r²SCAN+D4 run on potassium nonahydridorhenate (K2ReH9) (space group #189) finished: lattice constant a = 9.452 Å, lattice constant c = 5.472 Å [experiment: a = 9.585, c = 5.532 Å (powder, synchrotron X-ray diffraction)]
r²SCAN run on calcium magnesium silicide (CaMgSi) (space group #62) finished: lattice constant a = 7.473 Å, lattice constant b = 4.426 Å, lattice constant c = 8.272 Å [experiment: a = 7.482, b = 4.432, c = 8.313 Å (on the paper's own axes)]
optB88-vdW run on potassium ferrite (KFeO2) (space group #61) finished: lattice constant a = 5.543 Å, lattice constant b = 11.140 Å, lattice constant c = 15.912 Å [experiment: a = 5.6, b = 11.26, c = 15.941 Å (320 K, neutron powder diffraction, on the paper's own axes)]
revPBE run on gadolinium aluminate perovskite finished: lattice constant a = 5.413 Å, lattice constant b = 7.557 Å, lattice constant c = 5.310 Å [experiment: a = 5.29, b = 7.44, c = 5.25 Å (powder XRD, on the paper's own axes)]
r²SCAN run on magnesium tetraboride (MgB4) (space group #62) finished: lattice constant a = 5.484 Å, lattice constant b = 4.380 Å, lattice constant c = 7.398 Å [experiment: a = 5.464, b = 4.428, c = 7.472 Å (diffraction, on the paper's own axes)]
LAK run on bismuth tellurochloride (BiTeCl) (space group #186) finished: lattice constant a = 4.396 Å, lattice constant c = 12.733 Å [experiment: a = 4.241 Å]
r²SCANh run on Heusler Ni2MnSn (space group Fm-3m) finished: lattice constant a = 6.025 Å [experiment: a = 6.057 Å (Cu2MnAl type)]
revPBE run on grossite (calcium dialuminate) finished: lattice constant a = 13.066 Å, lattice constant b = 9.021 Å, lattice constant c = 5.531 Å, cell angle β = 106.08 degrees [experiment: a = 12.886, b = 8.883, c = 5.442 Å (295 K, powder X-ray diffraction, on the paper's own axes)]
HSE06+D3 run on potassium metavanadate (KVO3) (space group #57) finished: lattice constant a = 5.129 Å, lattice constant b = 10.538 Å, lattice constant c = 5.607 Å [experiment: a = 5.176, b = 10.794, c = 5.68 Å (diffraction, on the paper's own axes)]
PBE run on Na3VB6O13 (space group P212121) (remark: it relaxed far from the starting structure) finished: lattice constant a = 7.776 Å, lattice constant b = 10.340 Å, lattice constant c = 12.875 Å [experiment: a = 7.736, b = 10.188, c = 12.57 Å (273 K, diffraction, on the paper's own axes)]
PBEsol run on D019 yttrium trialuminide (space group #194) finished: lattice constant a = 6.244 Å, lattice constant c = 4.548 Å [experiment: a = 6.299, c = 4.584 Å (hexagonal, low-temperature)]
BLYP run on AlB2-type titanium diboride (space group #191) finished: lattice constant a = 3.043 Å, lattice constant c = 3.290 Å [experiment: a = 3.032, c = 3.231 Å (hexagonal)]
vdW-DF3-opt2 run on MgO (space group Fm-3m) finished: lattice constant a = 4.222 Å [experiment: a = 4.2 Å (fcc)]
PBEsol run on rock-salt VO (space group Fm-3m) finished: lattice constant a = 4.187 Å [experiment: a = 4.09 Å (rock-salt)]
PBE run on Pd2MnSn (space group #225) finished: lattice constant a = 6.424 Å [experiment: a = 6.383 Å (polycrystal, X-ray diffraction)]
r²SCAN0 run on (NH4)6Sb4(SO4)3F12 (space group #143) finished: lattice constant a = 16.979 Å, lattice constant c = 7.479 Å [experiment: a = 17.104, c = 7.543 Å (trigonal, single crystal, 298 K, X-ray diffraction)]
HSEsol run on cobalt carbonate (CoCO3) (space group #167) finished: lattice constant a = 4.618 Å, lattice constant c = 14.702 Å [experiment: a = 4.662, c = 14.955 Å (powder, X-ray diffraction)]
vdW-DF2 run on half-Heusler LiCdP (space group F-43m) finished: lattice constant a = 6.292 Å [experiment: a = 6.089 Å (powder X-ray diffraction)]
PBE run on YGa2 (space group #191) finished: lattice constant a = 4.220 Å, lattice constant c = 4.108 Å [experiment: a = 4.2, c = 4.1 Å]
MS2 run on lorandite (TlAsS2) finished: lattice constant a = 6.171 Å, lattice constant b = 11.384 Å, lattice constant c = 12.427 Å, cell angle β = 104.63 degrees
SCAN run on α-potassium lutetium tungstate finished: lattice constant a = 10.584 Å, lattice constant b = 10.194 Å, lattice constant c = 7.494 Å, cell angle β = 130.89 degrees [experiment: a = 10.576, b = 10.214, c = 7.487 Å (single crystal, single-crystal X-ray diffraction, on the paper's own axes)]
optB86b-vdW run on orthorhombic dimolybdenum carbide finished: lattice constant a = 4.729 Å, lattice constant b = 6.042 Å, lattice constant c = 5.204 Å [experiment: a = 4.731 Å (powder XRD, on the paper's own axes)]
r²SCAN+rVV10 run on Li2In2SiSe6 (space group #9) finished: lattice constant a = 12.670 Å, lattice constant b = 7.368 Å, lattice constant c = 12.614 Å, cell angle β = 109.92 degrees [experiment: a = 12.621, b = 7.379, c = 12.58 Å (single crystal, 296 K, single-crystal diffraction, on the paper's own axes)]
AM05 run on titanium silicon carbide MAX phase finished: lattice constant a = 3.036 Å, lattice constant c = 17.575 Å [experiment: a = 3.068 Å]
rev-vdW-DF2 run on beta-RuP4 (space group P-1) finished: lattice constant a = 4.738 Å, lattice constant b = 7.179 Å, lattice constant c = 7.564 Å, cell angle α = 111.10 degrees, cell angle β = 90.38 degrees, cell angle γ = 100.49 degrees [experiment: a = 4.713 Å (diffraction, on the paper's own axes)]
revTPSS run on ScAg2 (space group I4/mmm) finished: lattice constant a = 3.500 Å, lattice constant c = 8.875 Å [experiment: a = 3.519, c = 8.992 Å (MoSi2 type)]
r²SCAN-L run on defect chalcopyrite ZnGa2Se4 (space group I-4) finished: lattice constant a = 5.577 Å, lattice constant c = 10.964 Å [experiment: a = 5.496, c = 10.99 Å (thiogallate)]
PBE0 run on orthorhombic silicon diselenide (space group #72) finished: lattice constant a = 6.523 Å, lattice constant b = 11.157 Å, lattice constant c = 5.889 Å [experiment: a = 5.76, b = 6.03, c = 9.76 Å (diffraction, on the paper's own axes)]
vdW-DF2 run on thorium(IV) nitride (Th3N4) (space group #166) finished: lattice constant a = 3.945 Å, lattice constant c = 28.468 Å [experiment: a = 3.873, c = 27.384 Å (diffraction)]
r²SCAN0 run on CsCl-type PdIn finished: lattice constant a = 3.249 Å [experiment: a = 3.25 Å (B2)]
optB86b-vdW run on GdPd3 (space group #221) finished: lattice constant a = 4.105 Å [experiment: a = 4.092 Å (cubic AuCu3 type, 300 K, powder X-ray diffraction)]
PBE run on rock salt holmium nitride finished: lattice constant a = 4.876 Å [experiment: a = 4.875 Å (NaCl type)]